Calculated properties

* Ti5Ge3 (space group P6_3/mcm, hexagonal): SCAN V/N 16 A^3/atom [measured: volume 16.06 Å³/atom (diffraction)]
* B1 potassium bromide: LAK V/N 35 A^3/atom [measured: volume 35.94 Å³/atom (diffraction)]
* half-Heusler TiPtSn (space group F-43m): r²SCAN+rVV10 V/N 20 A^3/atom [measured: volume 19.48 Å³/atom (diffraction)]
* Ba4B11O20F (space group Cmc2_1, orthorhombic): vdW-DF2 V/N 13 A^3/atom [measured: volume 12.04 Å³/atom (296 K, diffraction)]
* perovskite sodium manganese trifluoride: LAK V/N 12 A^3/atom [measured: volume 12.76 Å³/atom (diffraction)]
* low-temperature germanium disulfide (space group Fdd2, orthorhombic): r²SCAN+D3 V/N 25 A^3/atom [measured: volume 24.82 Å³/atom (diffraction)]
* α-calcium tetraborate: revPBE V/N 11 A^3/atom
* cubic rubidium hexabromotellurate: LAK V/N 35 A^3/atom
* rock-salt YbS (space group Fm-3m): PBEsol, at 300 K with vibrations, on the crystal relaxed again in that V/N 21 A^3/atom [measured: volume 22.87 Å³/atom (diffraction)]
* chalcopyrite cadmium silicon arsenide: r²SCAN+D3 V/N 24 A^3/atom
* LTB (space group I4_1cd, tetragonal): MS2 V/N 9 A^3/atom [measured: volume 8.89 Å³/atom (diffraction)]
* CaFeSi2O6 (space group C2/c, monoclinic): r²SCANh V/N 11 A^3/atom [measured: volume 11.35 Å³/atom (diffraction)]
* goslarite (ZnSO4·7H2O): PBE+D3 V/N 9 A^3/atom
* antimony arsenide (space group R3m, rhombohedral): r²SCAN0 V/N 27 A^3/atom [measured: SbAs (R-3m): volume 25.35 Å³/atom (diffraction)]
* full-Heusler Ru2VSi: vdW-DF2 V/N 14 A^3/atom
* BaAl4Se7 (space group Pc, monoclinic): GGA-PBE V/N 28 A^3/atom [measured: volume 25.32 Å³/atom (93 K, diffraction)]
* RbCuZrSe3 (space group Cmcm, orthorhombic): PBE0 V/N 26 A^3/atom
* Zn2MoO4(TeO3) (space group P2_1, monoclinic): r²SCAN+D3 (remark: D3 may have made this false) V/N 14 A^3/atom [measured: volume 14.14 Å³/atom (293 K, diffraction)]
* Tb3Fe5O12 (space group Ia-3d): DFT-LDA V/N 11 A^3/atom [measured: volume 12.02 Å³/atom (diffraction)]
* Zn2PN3 (space group Cmc2_1, orthorhombic): HSE V/N 10 A^3/atom
* FeB-type YNi (space group Pnma, orthorhombic): DFT-LDA V/N 19 A^3/atom [measured: volume 20.34 Å³/atom (diffraction)]
* K3Ta2AsSe11 (space group Cc, monoclinic): HSEsol V/N 28 A^3/atom [measured: volume 27.78 Å³/atom (diffraction)]
* BaLa2In2S7 (space group Pbam, orthorhombic): r²SCAN0 V/N 25 A^3/atom
* CdSc2S4 (space group Fd-3m, cubic): BEEF-vdW V/N 23 A^3/atom